DFT results

formula, space group, case, method, remark, computed bandgap energy [eV], measured
monoclinic Ge₅SiP₆, "Cm, no. 8", "sheet, 1 layer", HSE06@PBE, -, 2.36, -
cubic ordered GaSb₀.₂₅P₀.₇₅, "P-43m, no. 215", -, r²SCAN0, -, 1.99, -
SiGe, Pmma, "(100) surface, 9.9 Å film, hydrogen-capped", optB86b-vdW, -, 1.10, "Si0.5Ge0.5 (alloy, amorphous): optical gap 1.43 eV (film, hydrogenated a-Si,Ge:H, about 50 at.% Ge, magnetron sputtered, Tauc plot)"
cubic Sn₃Y, "Pm-3m, no. 221", "(111) facet, 10.6 Å film", GGA-PBE, -, 0.00, -
Zr8N8Cl6IBr, -, sheet, r²SCAN+D3(BJ)-ATM, -, 2.26, -
orthorhombic ordered Mg₀.₇₅Zn₀.₂₅S₀.₇₅Se₀.₂₅, "Pmm2, no. 25", -, GGA-PBEsol, -, 2.52, -
Pt2Mo-type Ni₂V, "Immm, no. 71", "(010) facet, 8.8 Å film", GGA-PBEsol, -, 0.00, -
InGaSeTe, R3m, "sheet, 3 layers", r²SCAN+D3(BJ), -, 1.01, -
rock-salt PbS, Fm-3m, -, HSE, -, 0.61, "band gap 0.41 eV (powder, diffuse reflectance)"
monoclinic PbSnCa₄O₈, "P2/m, no. 10", -, HSE06@PBE, -, 3.13, -
FeBC, P63mc, "(10-10) surface, 9.4 Å film", GGA-PBEsol, -, 0.00, -
SnPtS2Se2, Pm, -, HSE, -, 0.78, -
rhombohedral ordered Hg₀.₄Zn₀.₆S, "R3m, no. 160", "(11-20) facet, 7.8 Å film", HSEsol, -, 2.40, -
ferroelectric lithium niobate, -, "(11-20) facet, 5.1 Å film", GGA-PBE, -, 3.59, bulk LiNbO3 (R3c): band gap 4.0 eV (approximate value)
TiNiSi4, P4/mmm, "(101) surface, 6.3 Å film", GGA-PBEsol, -, 0.00, -
monoclinic BiSbSTe₂, "Cm, no. 8", -, HSE06@PBE, -, 0.20, -
monoclinic ordered Al₀.₆₂₅Ga₀.₃₇₅N, "Cm, no. 8", -, PBE+D3(BJ), -, 3.19, -
Au2S3, Fdd2, -, GGA-PBEsol, doubtful: the gap is so narrow that the bands may be crossed or inverted, 0.02, -
matlockite-type BaFCl, P4/nmm, -, PBE0@PBE, -, 7.66, -
orthorhombic SnS (tin monosulfide), "Pnma, no. 62", "(010) facet, 4.0 Å film", GGA-PBE, -, 1.28, "bulk SnS (orthorhombic (GeS-type, Pnma)): band gap 1.09 eV (single crystal, 300 K, optical absorption)"
orthorhombic ordered Zr₀.₅Ti₀.₅O₂, "Pmn2₁, no. 31", -, HSE, -, 4.94, "Zr0.5Ti0.5O2 (alloy, Pbcn): band gap 3.65 eV (diffuse reflectance at room temperature)"
β-quartz germanium dioxide, -, -, r²SCAN, -, 3.87, GeO2 (amorphous): optical gap 5.63 eV
alpha-cadmium sulfate, -, "(100) facet, 9.8 Å film", r²SCANh+D4, -, 4.61, -
orthorhombic WGeSi, "Cmmm, no. 65", "(100) facet, 9.2 Å film", r²SCAN, -, 0.00, -